Calculated properties

Q: What does SevenNet-l3i5 (machine-learned potential) give for Ir3Pb7 (space group Im-3m)?
A: The polycrystalline P-wave velocity is 2.676 km/s, the polycrystalline shear wave velocity is 1.099 km/s and the θD from elastic constants is 127.3 K.

Task: estimate the DFT (PBEsol) result for Hg4STe3 (space group P-43m).
Answer: polycrystalline P-wave velocity 2.775 km/s, polycrystalline shear wave velocity 1.206 km/s and θD from elastic constants 127.5 K

Task: estimate the MACE-MPA-0+D3(BJ) (machine-learned potential) result for Cs2NpI6 (space group Fm-3m).
Answer: polycrystalline P-wave velocity 2.004 km/s, polycrystalline shear wave velocity 1.132 km/s and θD from elastic constants 105.1 K

Q: What does DFT (PBEsol) give for WMoN2 (space group P-6m2) (lattice parameters set to NbMoN2 values)?
A: The polycrystalline P-wave velocity is 6.633 km/s, the polycrystalline shear wave velocity is 3.513 km/s and the θD from elastic constants is 537.9 K.

Q: What does r2SCAN meta-GGA give for Fe3Co2PtNi2 (space group Fmmm) (remark: doubtful: it relaxed to a cell whose proportions differ from the given one's by over 8%)?
A: The polycrystalline P-wave velocity is 5.439 km/s, the polycrystalline shear wave velocity is 2.797 km/s and the θD from elastic constants is 408.5 K.

Task: estimate the MACE-MPA-0 (machine-learned potential) result for ZnFe3S4 (space group P-43m) (remark: not the ground state).
Answer: polycrystalline P-wave velocity 3.620 km/s, polycrystalline shear wave velocity 1.714 km/s and θD from elastic constants 218.5 K

Q: What does PET-OMat-S (machine-learned potential) give for CaRu4Sb12 (space group Im-3)?
A: The polycrystalline P-wave velocity is 4.233 km/s, the polycrystalline shear wave velocity is 2.256 km/s and the θD from elastic constants is 258.8 K.

Task: estimate the vdW-DF2 result for FeB2 (space group P6/mmm) (remark: doubtful: it relaxed to a cell whose proportions differ from the given one's by over 8%).
Answer: polycrystalline P-wave velocity 7.522 km/s, polycrystalline shear wave velocity 3.632 km/s and θD from elastic constants 614.9 K

Task: estimate the DFT (PBEsol) result for FeCo2B4 (space group Immm).
Answer: polycrystalline P-wave velocity 8.290 km/s, polycrystalline shear wave velocity 4.366 km/s and θD from elastic constants 744.6 K

Task: estimate the MACE-MPA-0 (machine-learned potential) result for fcc Co.
Answer: polycrystalline P-wave velocity 6.216 km/s, polycrystalline shear wave velocity 3.428 km/s and θD from elastic constants 513.0 K
Experiment gives it a Debye temperature of 410 K (cubic). Experiment gives Co (P63/mmc) a longitudinal speed of sound of 5.73 km/s (298 K) and a transverse speed of sound of 3.04 km/s (polycrystal).

Q: What does MACE-MPA-0 (machine-learned potential) give for Nb8Ti3AlMo4 (space group Pm-3m)?
A: The polycrystalline P-wave velocity is 4.952 km/s, the polycrystalline shear wave velocity is 1.848 km/s and the θD from elastic constants is 243.2 K.

Q: What does DFT (PBEsol) give for Mo2IrCo2Pt3 (space group Pmm2)?
A: The polycrystalline P-wave velocity is 5.184 km/s, the polycrystalline shear wave velocity is 2.695 km/s and the θD from elastic constants is 373.8 K.

Task: estimate the GFN1-xTB (tight binding) result for AgCuAuI2Br2 (space group Aem2) (remark: doubtful: it relaxed to a cell whose proportions differ from the given one's by over 8%).
Answer: polycrystalline P-wave velocity 2.107 km/s, polycrystalline shear wave velocity 1.067 km/s and θD from elastic constants 112.4 K

Q: What does DFT (PBEsol) give for NbCo4Pt (space group F-43m)?
A: The polycrystalline P-wave velocity is 5.521 km/s, the polycrystalline shear wave velocity is 2.925 km/s and the θD from elastic constants is 425.2 K.

Q: What does PET-OMAD-S (machine-learned potential) give for Ag12In3Sn (space group Im-3m)?
A: The polycrystalline P-wave velocity is 3.493 km/s, the polycrystalline shear wave velocity is 1.379 km/s and the θD from elastic constants is 177.8 K.

Q: What does DFT (PBEsol) give for FeMn2Si2 (space group Immm) (lattice parameters set to FeTi2Si2 values)?
A: The polycrystalline P-wave velocity is 5.218 km/s, the polycrystalline shear wave velocity is 3.015 km/s and the θD from elastic constants is 418.2 K.

Q: What does DFT (PBEsol) give for Y2MnRu2 (space group Immm)?
A: The polycrystalline P-wave velocity is 4.519 km/s, the polycrystalline shear wave velocity is 2.089 km/s and the θD from elastic constants is 262.4 K.

Q: What does MACE-MPA-0 (machine-learned potential) give for MoSi (space group P2_13)?
A: The polycrystalline P-wave velocity is 6.756 km/s, the polycrystalline shear wave velocity is 3.438 km/s and the θD from elastic constants is 469.5 K.

Task: estimate the PET-OMAD-S (machine-learned potential) result for SrAg4Sn (space group F-43m).
Answer: polycrystalline P-wave velocity 3.547 km/s, polycrystalline shear wave velocity 1.766 km/s and θD from elastic constants 214.9 K

Q: What does DFT (PBEsol) give for Ni4In (space group Imma)?
A: The polycrystalline P-wave velocity is 5.228 km/s, the polycrystalline shear wave velocity is 2.500 km/s and the θD from elastic constants is 364.0 K.

Task: estimate the PET-OMat-S (machine-learned potential) result for NbCu7 (space group Fm-3m).
Answer: polycrystalline P-wave velocity 4.664 km/s, polycrystalline shear wave velocity 2.086 km/s and θD from elastic constants 298.1 K

Task: estimate the MEAM (force field) result for rock-salt NbC (space group Fm-3m).
Answer: polycrystalline P-wave velocity 8.753 km/s, polycrystalline shear wave velocity 4.757 km/s and θD from elastic constants 693.0 K
Measurements on it find a Debye temperature of 761 K (NaCl type, calorimetric).

Task: estimate the PET-OMat-S (machine-learned potential) result for Cd4Te3S (space group Pm-3m).
Answer: polycrystalline P-wave velocity 3.474 km/s, polycrystalline shear wave velocity 1.867 km/s and θD from elastic constants 206.8 K

Task: estimate the r2SCAN meta-GGA result for rock-salt CdO.
Answer: polycrystalline P-wave velocity 5.237 km/s, polycrystalline shear wave velocity 2.581 km/s and θD from elastic constants 365.3 K
In the lab, CdO (Fm-3m) shows a Debye temperature of 255 K (NaCl structure, diffraction, divalent-ion scattering factors, X-ray Debye-Waller factors).